When GeS (space group P3m1) is calculated with r2SCAN+rVV10, the volume is 24 Å³/atom. When GeS (Pnma) is measured, the volume is 20.48 Å³/atom (diffraction).